## Zr2Fe2Cu in C2/c, No. 15
SOGGA11 results
N(E) within ~0.2 eV of E_F: 1.079 states/eV per atom

## C10H8BrN3O2 in P21/m, No. 11
TASK results
remark: doubtful
harmonic average of the effective mass of holes over crystal directions: 5.710 m_e

## MoPt12 in Im-3, No. 204
PBEsol+SOC results
N(E) within ~0.4 eV of E_F: 1.084 states/eV per atom

## ZrMo2CrN4 in P3m1, No. 156
MACE-MPA-0 (machine-learned potential) results
min. optical phonon freq. at Γ (imag. as negative): 85.42 cm-1

## TiNiAl3 in P3m1, No. 156
r2SCAN results
calculated bandgap energy: 0.00 eV

## BaTa7O9 in P4/mmm, No. 123
HSE06 results
ΔH_f: -2.37 eV/atom

## CuBiW2O8 in P1
GW (G0W0@r2SCAN) results
calculated E_g^dir: 2.139 eV
measured: smallest direct gap 1.95 eV (powder, optical absorption)

## VSn2 in I4/mcm, No. 140
BEEF-vdW results
calculated bandgap energy: 0.00 eV

## PbLiSeF in P4/nmm, No. 129
r2SCAN results
electron band mass: 0.32 m_e

## TiNb2MoO6 in R3
MACE-MPA-0 (machine-learned potential) results
remark: doubtful: it relaxed to a cell whose proportions differ from the given one's by over 8%
elastic stiffness c44: 38.32 GPa
ν (Hill average): 0.430
longitudinal acoustic velocity (polycrystalline average): 6.327 km/s
speed of sound (shear waves, polycrystal): 2.217 km/s
Debye temperature derived from elastic moduli: 326.0 K

## Y2Mn2Ga2Si in C2/m, No. 12
PBEsol+DMFT results
max. long-lived d moment (PM state): 0.742 μB
largest instantaneous d-shell moment m_inst: 2.218 μB
QP mass enhancement: 1.559

## In4Al3Sb7 in R3m, No. 160, (0001) biaxial strain, ε = -1.5%
HSE06 results
out-of-plane strain ε_⊥ for the (0001) orientation: 0.823 %

## LaCrS3 in R-3
r2SCAN results
ΔH_f: -1.72 eV/atom

## MgGeZnSe3 in P3m1, No. 156, at a pressure of 0.5 GPa
r2SCAN results
calculated E_g^dir: 1.345 eV

## NbV5C2As2 in Amm2
PET-OMat-S (machine-learned potential) results
atomic volume: 12.6 Å³ per atom

## Ca2Ta2O7 in Fd-3m, No. 227, (001) biaxial strain, ε = -1%
HSE06 results
electron band mass: 0.68 m_e

## Sc10Bi5Sb3Te2 in Amm2
PBEsol results
calculated bandgap energy: 0.00 eV

## Ta2Mo5 in R-3m, No. 166
PBEsol results
ΔH_f: -0.14 eV/atom

## ZrSiTe, sheet, +3% uniaxial strain along a shortest lattice vector
LAK results
remark: doubtful
strain energy E_s: 11.03 meV/atom

## Sr2YO3 in P-3m1, P-3m1 order with 17% unlike pairs
r2SCAN results
ΔH_f: -2.98 eV/atom

## scrutinyite-type SnO2, [001] axis strained uniaxially by -2.4%
HSEsol results
calculated E_g^dir: 3.165 eV
median optical excitation energy: 11.02 eV
measured: SnO2 (Pbcn): band gap 3.74 eV (film, optical transmission)

## HfS3 in P21/m, No. 11
HSE06+D3 results
lattice constant a: 5.079 angstrom
lattice parameter b: 3.577 angstrom
c-axis length: 9.124 angstrom
mass per unit volume: 5.542 g/cm³
mean distance to the closest neighbouring atom: 2.312 angstrom
conventional unit cell angle β: 96.83 °
measured: a = 5.114, b = 3.608, c = 8.974 Å (monoclinic ZrSe3-type, powder XRD, on the paper's own axes), density 5.7 g/cm³

## K2MgCl2Br2 in I4/mmm, No. 139
r2SCAN results
electron band mass: 0.38 m_e

## In3GaAl3P7 in R3m, No. 160, (0001) biaxial strain, ε = -1%
HSE06 results
lattice constant a: 3.954 angstrom
c-axis length: 69.03 angstrom
mass per unit volume: 3.794 g/cm³
mean distance to the closest neighbouring atom: 2.402 angstrom
minimum distance from P to its nearest neighbors: 2.354 angstrom
largest P–ligand distance in the first coordination shell: 2.551 angstrom

## TiNbMo3Al3 in Pmm2, No. 25, [100]–[001] shear strain: +3%
SevenNet-l3i5 (machine-learned potential) results
strain energy E_s: 3.288 meV/atom
τ_shear: 2.182 GPa

## VTaMoIr in F-43m
PET-OMat-S (machine-learned potential) results
remark: without LO-TO splitting
highest Γ-point phonon frequency: 218 cm-1

## NbCoCu4 in F-43m
HSEsol results
atomic volume: 12.0 Å³ per atom

## Fe2Co3PtNi2 in Pmm2, No. 25
MACE-MPA-0 (machine-learned potential) results
ΔH_f: -0.07 eV/atom

## Pd6AuCu2Sn3 in Pmmm, No. 47
PBEsol results
calculated bandgap energy: 0.00 eV

## TiCrAl6 in P4/mmm, No. 123
PBEsol results
N(E) within ~0.2 eV of E_F: 0.496 states/eV per atom
spin polarization near E_F: 12.01 %
maximum local spin moment: 1.747 μB
spin-orbit-induced magnetic anisotropy energy (positive for an easy axis): 0.000 meV/atom
MAE per unit volume (positive for easy-axis anisotropy): -0.004 MJ/m³
μ_orb of the most magnetic element: -0.010 μB

## thortveitite-type Sc2Si2O7
PBEsol results
calculated bandgap energy: 4.41 eV

## C10H6Se2 in P-1, No. 2, at a pressure of 0.5 GPa
MS0 results
calculated bandgap energy: 2.53 eV